1. K2WO4 (potassium wolframate) in Fd-3m: HSE06 hybrid DFT calculated band gap Eg 6.54 eV
2. BeSiO3 in C222_1: r2SCAN meta-GGA calculated band gap Eg 6.67 eV
3. Ni7Pd in P4/mmm: r2SCAN meta-GGA calculated band gap Eg 0.00 eV
4. Li4Ba in I4/mmm: DFT (PBE) calculated band gap Eg 0.00 eV
5. Na3AcCl6 in P2_1/c: HSE06 hybrid DFT calculated band gap Eg 6.36 eV
6. ThCoP in P6_3/mmc: r2SCAN meta-GGA calculated band gap Eg 0.00 eV
7. HgPtS2 in C2/m: HSE06 hybrid DFT calculated band gap Eg 1.74 eV
8. low-temperature 2H-barium manganese trioxide: r2SCAN+U calculated band gap Eg 2.87 eV
9. Be5B12 in R3m: r2SCANh calculated band gap Eg 0.14 eV
10. MgCdPN3 in Cc: HSEsol calculated band gap Eg 3.08 eV
11. Th2GeP2 in P4/nmm: r2SCAN meta-GGA calculated band gap Eg 0.00 eV
12. SrCa2H4Te in P3m1: HSE06 hybrid DFT calculated band gap Eg 1.22 eV
13. K3MnH5 in I4/mcm: r2SCAN meta-GGA calculated band gap Eg 3.00 eV
14. ZnMnS2 in P3m1: r2SCAN meta-GGA calculated band gap Eg 2.39 eV
15. KUVO6 in Cmme: r2SCANh calculated band gap Eg 3.80 eV
16. PbI2 (lead diiodide) in I-42d: HSE06 hybrid DFT calculated band gap Eg 2.79 eV [observed: PbI2 (hexagonal, P-3m1): band gap 2.32 eV (298 K)]
17. K2NaAlH5 in Cm: HSE06 hybrid DFT calculated band gap Eg 0.22 eV
18. La3Bi5O8Te4 in Cm: r2SCAN+D4 calculated band gap Eg 1.10 eV
19. CaBeC in P6_3/mmc: r2SCAN meta-GGA calculated band gap Eg 0.00 eV
20. NbIBr3 in Immm: HSE06 hybrid DFT calculated band gap Eg 1.76 eV
21. Ca2YNbO6 in P2_1: r2SCANh calculated band gap Eg 5.21 eV
22. Li2GeTeO6 in R3: HSE06 hybrid DFT calculated band gap Eg 5.26 eV [observed: band gap 4.65 eV (powder, diffuse reflectance)]
23. BaTl3InPo3 in Fmm2: r2SCAN+rVV10 calculated band gap Eg 0.19 eV
24. CaPbP2Se6 in P2_1: HSE06 hybrid DFT calculated band gap Eg 2.76 eV